Simulation summary

Q: What does BLYP+D3 give for tetragonal GaAl$_2$Sb$_2$As in #119 (remark: without LO-TO splitting)?
A: The highest Γ-point phonon frequency is 341 1/cm.

Q: What does DFT (PBEsol) give for tetragonal B$_2$AsSb in #115 (remark: without LO-TO splitting)?
A: The highest Γ-point phonon frequency is 673 1/cm.

Q: What does DFT (PBEsol) give for trigonal Ti$_3$WAl$_2$C$_2$ in #156 (remark: without LO-TO splitting)?
A: The highest Γ-point phonon frequency is 700 1/cm.

Q: What does DFT (PBEsol) give for cubic TiLi$_2$Al in #225 (remark: without LO-TO splitting)?
A: The highest Γ-point phonon frequency is 473 1/cm.

Q: What does DFT (PBEsol) give for hexagonal NbCu in #194 (remark: without LO-TO splitting)?
A: The highest Γ-point phonon frequency is 336 1/cm.

Q: What does DFT (PBEsol) give for BeTe in F-43m (at 2 GPa) (remark: without LO-TO splitting)?
A: The highest Γ-point phonon frequency is 492 1/cm.
Measurements on BeTe (F-43m) find a highest zone-centre phonon of 461 cm⁻¹ (film, Raman scattering).

Task: estimate the DFT (PBEsol) result for tetragonal SrC$_2$ in #139 (remark: without LO-TO splitting).
Answer: highest Γ-point phonon frequency 1861 1/cm
Measurements on it find a highest zone-centre phonon of 1850 cm⁻¹ (powder).

Task: estimate the DFT (PBEsol) result for trigonal PdTe$_2$ in #164 (remark: without LO-TO splitting).
Answer: highest Γ-point phonon frequency 184 1/cm